We ran DFT (LDA) on MgSO₄ (#63) and found that its volume is 10.7 Å³ per atom. When it is measured, the volume is 11.03 Å³/atom (300 K, diffraction).

We ran DFT-PBE on FeNi5 (P-3m1) and found that its volume is 11.0 Å³ per atom.